Calculated properties

Calculations on thallium cadmium titanium telluride (Tl2CdTiTe4) (space group I-42m, No. 121) with revPBE yield a hole mass (harmonic mean over directions) of 0.662 m_e.
Calculations on titanium aluminum nitride (TiAlN2) (space group P-4m2, No. 115) with DFT (PBE) yield a formation energy of -1.20 eV/atom.
Calculations on the Mn-Fe-Sn compound Mn5FeSn2 (space group Amm2, No. 38) (pressure: 5 GPa) with DFT (PBEsol) yield a density of states within about 0.2 eV of the Fermi level of 0.775 states/eV per atom, a spin polarisation near the Fermi level of 24.30 % and a largest spin moment on one atom of 1.573 μB.
Calculations on SrTiO3 (strontium titanate) (space group P4mm, No. 99) with DFT (PBE) yield a hole mass (harmonic mean over directions) of 1.185 m_e.
With GFN1-xTB (tight binding), we obtain for indium gallium arsenide (InGa2As3) (space group I-4m2, No. 119) (biaxial ε_∥ = +1.2%, (001) plane) an energy relative to the unstrained cell of 1.585 meV/atom and a mean in-plane stress, positive in tension of 0.843 GPa.
Calculations on In2SrSbP (space group P6_3mc, No. 186) with DFT (PBE) yield a shear modulus (Hill average) of 24.26 GPa, a Young's modulus (Hill average) of 60.41 GPa, an elastic constant C11 of 72.34 GPa, an elastic constant C12 of 22.01 GPa, an elastic constant C13 of 23.20 GPa and an elastic constant C33 of 73.59 GPa.
Calculations on Li2SrMgP2O8 (space group P-3) with SevenNet-0 (machine-learned potential) yield a bulk modulus of 85 GPa.
With SevenNet-0 (machine-learned potential), we obtain for Co3IrSiGe (space group Pm) a formation energy of -0.31 eV/atom.
Calculations on a sheet of PbSnI4 with DFT (PBE) yield a mean in-plane Young's modulus of the sheet of 13.99 N/m.
With GW (G0W0 from PBE), we obtain for gallium aluminum nitride (GaAlN2) (space group P3m1, No. 156) a theoretical band gap of 4.06 eV.
With DFT (r2SCAN), we obtain for tungsten molybdenum nitride (W3Mo5N8) (space group P3m1, No. 156) (+0.8% [0001] uniaxial strain) a lattice constant a of 2.845 Å, a lattice constant c of 23.16 Å, a density of 11.70 g/cm³, a mean distance to the nearest neighbour of 2.157 Å, a shortest distance from N to its first shell of neighbours of 2.126 Å and a longest distance from N to its first shell of neighbours of 2.271 Å.
Calculations on europium zinc fluoride (EuZnF4) (space group Cmcm, No. 63) with PBE+U yield a volume of 15.1 Å³/atom.
With DFT (PBE), we obtain for TaSiC2 (space group P3m1, No. 156) a density of states within about 0.2 eV of the Fermi level of 0.211 states/eV per atom.
Calculations on WNbAl10 (space group P312) with PET-OMat-S (machine-learned potential) yield a bulk modulus of 110 GPa.
Calculations on yttrium scandium gallium nitride (Y6ScGaN8) (space group C2/m, No. 12) with DFT (LDA) yield a formation energy of -1.90 eV/atom.
Calculations on TaNb2C3 (space group P-3m1) with MACE-MPA-0 (machine-learned potential) yield a shear modulus (Hill average) of 190.8 GPa, a Young's modulus (Hill average) of 484.0 GPa, an elastic constant C11 of 592.1 GPa, an elastic constant C12 of 209.1 GPa, an elastic constant C13 of 245.4 GPa and an elastic constant C33 of 554.1 GPa.
With SevenNet-l3i5 (machine-learned potential), we obtain for MgSr2B2S6 (space group C2/m, No. 12) (remark: without LO-TO splitting) a highest zone-center phonon frequency of 865 cm-1.
With DFT (r2SCAN), we obtain for rammelsbergite (nickel diarsenide) (biaxial ε_∥ = -1.6%, (001) plane) a longest distance from As to its first shell of neighbours of 2.443 Å and a strain normal to the (001) plane of 1.475 %.
With PET-OMat-S (machine-learned potential), we obtain for ruthenium nickel silicide (RuNiSi4) (space group R-3m, No. 166) a shear modulus (Hill average) of 31.85 GPa, a Young's modulus (Hill average) of 89.25 GPa, an elastic constant C11 of 185.1 GPa, an elastic constant C12 of 132.2 GPa, an elastic constant C13 of 124.2 GPa and an elastic constant C33 of 225.9 GPa.
Calculations on MoWS2Te2 (space group P3m1, No. 156) (biaxial ε_∥ = +1.5%, (0001) plane) with PBE+D3(BJ) yield a volume of 21.1 Å³/atom.
Calculations on TaAs (tantalum arsenide) (space group I4_1md, No. 109) with WC yield a volume of 17.3 Å³/atom.
Calculations on platinum tantalum silicide (Pt2TaSi) (space group Pmc2_1, No. 26) with PET-OMAD-S (machine-learned potential) yield a volume of 15.3 Å³/atom.
Calculations on AuCuBi (space group P4/nmm) with PET-OMat-S (machine-learned potential) (remark: doubtful: it relaxed to a cell whose proportions differ from the given one's by over 8%) yield a lowest optical phonon at the zone centre (negative if imaginary) of 52.00 cm⁻¹.
Calculations on MgGdFe4 (space group F-43m) with PET-OMat-S (machine-learned potential) (remark: not the ground state) yield a lowest optical phonon at the zone centre (negative if imaginary) of 128.7 cm⁻¹.
Calculations on the Nb-Mo-Ru compound Nb2MoRu9 (space group P4/mmm, No. 123) (biaxial ε_∥ = -4.5%, (110) plane) with DFT (r2SCAN) yield a volume of 13.6 Å³/atom.
Calculations on LuTaO4 (lutetium tantalate) (space group P2/c, No. 13) with HSE06@PBE yield a theoretical band gap of 6.30 eV.
With DFT (PBEsol), we obtain for 2H-silicon carbide (biaxial ε_∥ = +0.75%, (10-10) plane) a lowest optical phonon at the zone centre (negative if imaginary) of 253.1 cm⁻¹, a mean electronic relative permittivity of 7.197 and a long-wavelength refractive index (mean over directions) of 2.683. When unstrained SiC (2H, P63mc) is measured, the electronic permittivity is 6.84 (along c) and the refractive index is 2.6686 (at 500 nm).
Calculations on Cd4SeTe3 (space group Cm) (+1.2% biaxial strain in the (100) plane) with PW91 yield a mean electron effective mass of 0.05 m_e.
With DFT (LDA), we obtain for BaSrZr2O6 (space group Amm2) (remark: doubtful: the result may have an error that comes from the set-up or the analysis) a mean electron effective mass of 0.51 m_e.
Calculations on Sn2SSe (space group R-3m, No. 166) with optB88-vdW yield a volume of 26.3 Å³/atom.
Calculations on an isolated sheet of Nb4Te3SSe4 (+0.8% uniaxial strain along the shortest lattice vector) with DFT (LDA) yield an energy relative to the unstrained cell of 0.240 meV/atom and a uniaxial stress, positive in tension of 0.590 N/m.
With DFT (PBEsol), we obtain for copper indium tungsten oxide (CuInW2O8) (space group C2/c, No. 15) (biaxial ε_∥ = -0.5%, (001) plane) a volume of 11.4 Å³/atom. In the lab, unstrained CuInW2O8 (C2/c) shows a volume of 11.68 Å³/atom (diffraction).